formula  symmetry  system  experimental value  theory  remark  result
cadmoselite (CdSe)  -  +1.12% [1$\bar{1}$00]/[0001] shear strain  unstrained CdSe (P63mc): band gap = 1.7 eV (bulk)  HSE06 hybrid DFT  -  theoretical band gap 1.57 eV
Ga$_{2}$B$_{5}$N$_{6}$P  R3m  -  -  HSE12s  doubtful  theoretical band gap 0.41 eV
PtNiCr$_{2}$N  P4/mmm  -  -  DFT (PBEsol)  doubtful: the cell and its end members may not have kept one structure  enthalpy of mixing ΔH$_{mix}$ from the Pm$\bar{3}$m end members Ni$_{3}$PtN and Cr$_{3}$PtN 10.20 meV per atom
CsRbIn2O2  Cm  -  -  DFT (PBEsol)  -  theoretical minimum direct band gap 1.267 eV
NiSi2  Fm-3m  -  volume = 13.17 Å³/atom (diffraction)  r2SCAN+rVV10  -  mean atomic volume 12.9 Å³/atom
hexagonal GaN  -  +2% biaxial strain parallel to (11$\bar{2}$0)  -  AM05  -  strain-induced change in total energy 10.36 meV per atom; mean biaxial stress (tension positive) 7.486 GPa
Pb2ZnSnTe4  R-3m  on the lattice of Pb2CdSnTe4  -  r2SCAN meta-GGA  -  electronic DOS in a window of about ±0.2 eV centered on the Fermi energy 0.026 states/eV per atom
hexagonal MnCoGe  P63/mmc  +3% uniaxial strain along [11-20]  -  r2SCAN meta-GGA  without LO-TO splitting  highest-frequency Γ mode without LO–TO splitting 304 cm-1
SiH$_{3}$Cl  Cmc2$_{1}$  under an applied pressure of 4 GPa  -  rVV10  -  theoretical band gap 4.81 eV
PtZrBa  P4/nmm  -  -  mBEEF  -  formation energy per atom -0.78 eV per atom
AlCuAu$_{2}$  P4/mmm  -  -  r2SCAN meta-GGA  -  electronic DOS in a window of about ±0.2 eV centered on the Fermi energy 0.253 states/eV per atom; average v$_{F}$ 11.55 10⁵ m/s; orientationally averaged unscreened plasma frequency 8.292 eV; intraband plasma frequency ω$_{p}$ (E ∥ ab) 8.426 eV; ħω_p,c 8.018 eV; mean ρ$_{0}$ × λ over crystal directions 8.869 10⁻¹⁶ Ω m²
Sr2PdPtSn6  Amm2  -  -  LAK  doubtful: it includes the strain energy of another functional's geometry  enthalpy of mixing ΔH$_{mix}$ from the I4mm end members SrPdSn$_{3}$ and SrPtSn$_{3}$ 1.309 meV per atom